Calculated properties

Task: estimate the PBEsol result for a (10$\bar{1}$0)-cut slab of Al4 Fe3 Mn2 (about 14 Å thick (on the ordered crystal's own axes), with In for the outermost Al).
Answer: mean distance to the closest neighbouring atom 2.392 Å, thickness t measured between outermost atomic centres 14.19 Å and nearest-neighbour separation between a substitutional atom and the host film 2.585 Å

Q: What does r2SCAN-L give for a neutral O interstitial in ZrPd6Zn (space group P4/mmm) (32-atom cell)?
A: The density of states within about 0.4 eV of the Fermi energy is 0.548 states/eV per atom.

Task: estimate the MACE-MPA-0 (machine-learned potential) result for B2 ScZn (space group Pm$\bar{3}$m).
Answer: volume 18.7 Å³/atom
As measured, ScZn (Pm-3m) has a volume of 18.80 Å³/atom (diffraction).

Task: estimate the HSE06 result for Co5 Mn1 (space group P4/mmm) (remark: doubtful).
Answer: total magnetic moment per atom 2.14 μ_B/atom

Q: What does HSE06 give for Au4 In2 Sb1 Sn1(100) surface (space group I4/mmm) (8.4 Å film) (remark: doubtful)?
A: The density of states within about 0.2 eV of the Fermi energy is 0.335 states/eV per atom.

Q: What does PBEsol give for Ir1 O6 Sr3 (space group C2/m)?
A: The DOS spin polarization near E$_{F}$ is 34.06 % and the largest atomic spin magnetic moment is 1.486 Bohr magnetons.

Q: What does HSE06 give for P substituting for S (P$_{S}$) (site 2 of 2) in Cd2 Mg1 S3 (space group Immm) (1 in 15)?
A: The substitution energy E$_{sub}$ is 2.97 eV.

Q: What does evGW0@r2SCAN give for Ag substituting for Cu (Ag$_{Cu}$) in chalcopyrite CuInTe$_{2}$ (1 in 8)?
A: The calculated widest DOS gap near the Fermi level E$_{F}$ is 0.562 eV and the calculated energy separation between the highest filled and lowest empty states is 0.562 eV.
In the lab, undoped CuInTe2 (I-42d) shows a band gap of 0.95 eV.

Q: What does rev-vdW-DF2 give for Pt substituting for Nb (Pt$_{Nb}$) in A15 Nb$_{3}$Si (1 in 24)?
A: The density of states within about 0.4 eV of the Fermi energy is 0.887 states/eV per atom.

Task: estimate the mBEEF result for the neutral P vacancy (V$_{P}$) (site 1 of 6) in ordered Ga$_{0.375}$Al$_{0.625}$P$_{0.75}$As$_{0.25}$ (space group Pm) (32-atom cell, from the pure elements) (remark: doubtful: it includes the strain energy of another functional's geometry).
Answer: E$_{f}$ 4.67 eV

Task: estimate the r2SCAN result for Si substituting for Ga (Si$_{Ga}$) (11-fold site) in Ga4 Mg7 (space group P$\bar{6}$m2) (1 in 12).
Answer: substitution energy E$_{sub}$ 0.30 eV

Q: What does HSE06 give for Ni5Ge (space group Cmmm)?
A: The density of states within about 0.2 eV of the Fermi energy is 0.256 states/eV per atom, the DOS spin polarization near E$_{F}$ is -0.17 % and the largest atomic spin magnetic moment is 0.834 Bohr magnetons.

Q: What does PET-OMAD-S (machine-learned potential) give for Pd4 Si1 (space group P4/nbm)?
A: The volume is 14.7 Å³/atom.

Q: What does r2SCAN give for Rh1 Ru1 Ti1 Zn1 (space group F$\bar{4}$3m)?
A: The volume is 13.8 Å³/atom.

Task: estimate the r2SCAN result for a neutral Ti vacancy in TiTe (space group I41md) (36-atom cell).
Answer: average outward breathing displacement of the defect's nearest neighbours -0.016 Å and largest atomic shift in the host crystal 0.085 Å

Q: What does PET-OMat-S (machine-learned potential) give for the neutral Cs vacancy (V$_{Cs}$) in As1 Br5 Cs2 (space group I4mm) (32-atom cell, from the pure elements)?
A: The E$_{f}$ is 3.92 eV.

Task: estimate the r2SCAN result for ordered Cs$_{0.5}$Rb$_{0.5}$InBr$_{2}$ (space group C2).
Answer: density 3.927 g/cm³, mean distance to the closest neighbouring atom 3.088 Å, a 10.35 Å, b-axis lattice constant 9.355 Å, c lattice constant 8.203 Å and lattice parameter β (conventional cell) 125.2 deg

Q: What does HSE06 give for LiIn2BiSeS (space group Imm2)?
A: The volume is 28.7 Å³/atom.

Task: estimate the PET-OMAD-S (machine-learned potential) result for Rh1 Sn1 Zn1(110) surface (space group F$\bar{4}$3m) (8.6 Å film).
Answer: γ$_{surf}$ 1.12 J m⁻²

Q: What does PBEsol give for Cu1 Ga1 Mn1(11$\bar{2}$0) surface (space group P$\bar{6}$m2) (8.1 Å film)?
A: The workfunction is 4.65 eV.

Task: estimate the HSE06 result for a neutral native In interstitial (In$_{i}$) in ordered InP$_{0.5}$As$_{0.375}$Sb$_{0.125}$ (space group P3m1) (48-atom cell, from the pure elements) (remark: doubtful: it includes the strain energy of another functional's geometry).
Answer: E$_{f}$ 2.32 eV

Task: estimate the r2SCAN result for the neutral Y vacancy (V$_{Y}$) (site 1 of 2) in ordered YSc$_{0.5}$In$_{0.5}$N$_{2}$ (space group C2/m) (32-atom cell).
Answer: average outward breathing displacement of the defect's nearest neighbours 0.123 Å and largest atomic shift in the host crystal 0.143 Å

Task: estimate the HSE06 result for S substituting for As (S$_{As}$) in Al3 As4 In3 P2 (space group C222) (25% S).
Answer: calculated widest DOS gap near the Fermi level E$_{F}$ 1.602 eV and calculated energy separation between the highest filled and lowest empty states 0.000 eV

Task: estimate the HSE06 result for the neutral Fe vacancy (V$_{Fe}$) in Fe1 Ni5 Pd2 (space group Pbam) (32-atom cell, from the pure elements) (remark: doubtful: it includes the strain energy of another functional's geometry).
Answer: E$_{f}$ 1.05 eV